Computed values

With r2SCAN meta-GGA, we obtain for tetragonal AgHg2InTe4 (space group #121) a r2SCAN λep at a hole doping of 0.1 h⁺/atom of 0.26, an Allen–Dynes log-average phonon frequency (0.1 holes/atom, r2SCAN) of 4.9 meV, an anisotropic Tc at a doping of 0.1 holes per atom (r2SCAN) of 0.0 K and a r2SCAN Tc for p-type doping of 0.1 holes per atom of 0.0 K. With r²SCAN+rVV10, we obtain for tetragonal Ba5CdZn2 (space group #140) (remark: the magnetic order is undecided) a net magnetization of 0.07 μB/atom. Calculations on wurtzite magnesium selenide (space group #186) with r²SCAN+rVV10 yield a lattice contribution to the thermal conductivity along a at 300 K (Boltzmann transport, r2SCAN functional) of 21.93 W/m-K, a r2SCAN lattice thermal conductivity κL in the b direction at 300 K from the phonon Boltzmann equation of 21.93 W/m-K, a c-axis phonon thermal conductivity κph at T = 300 K (Boltzmann transport equation, r²SCAN meta-GGA) of 25.89 W/m-K, a phonon mean free path at 50% cumulative lattice thermal conductivity at 300 K (BTE, r2SCAN) of 80.7 nm, a lattice contribution to the thermal conductivity at 300 K (directional average, single isotope per element, r2SCAN + BTE) of 25.44 W/m-K and a proportion of heat-carrying phonon scattering due to four-phonon interactions in an r2SCAN BTE calculation at 300 K of 19.5 %. With r2SCAN meta-GGA, we obtain for tetragonal ZrRhCu (space group #129) a hyperbolic window width ΔE of 0.00 eV, a C* value in CIELAB colour space of 7, a L* value of 73, a CIELAB red–green component of -2, a CIELAB yellow-blue coordinate b* of -7 and a lowest principal plasma energy of 3.14 eV. With r2SCAN meta-GGA, we obtain for tetragonal Ba4Sn2Bi5 (space group #139) a net magnetization of 0.00 μB/atom. Experimentally, SrCuF4 (I4/mcm) has a volume of 14.16 Å³/atom (diffraction). With r²SCAN+U, we obtain for tetragonal SrCuF4 (space group #140) a V/N of 14.1 Å³ per atom. In the lab, CaTa4O11 (P6322) shows a band gap of 4.5 eV (optical transmission). Calculations on calciotantite (CaTa4O11) with HSE06 hybrid DFT yield a calculated E_gap of 5.15 eV. With r2SCAN meta-GGA, we obtain for hexagonal Nb2SiC (space group #194) a r2SCAN logarithmically averaged phonon energy ħω_log of 30.1 meV, a London magnetic penetration depth of the defect-free crystal from r2SCAN of 53 nm, a r2SCAN superconducting coherence length in the clean limit of 2099 nm, a λep⟨(ħω)²⟩ with the r²SCAN functional of 624 meV² and a depairing current density Jd of the defect-free crystal of 1.71 MA/cm².